How well do first-principles methods describe ScIr3B4 (P63/m)?

### Volume
| source | value | notes |
|---|---|---|
| measured | 10.69 Å³/atom | diffraction |
| r²SCAN+rVV10 | 10.68 Å³/atom | calculated |
| DFT-PBE | 10.87 Å³/atom | calculated |
| DFT-r2SCAN | 10.75 Å³/atom | calculated |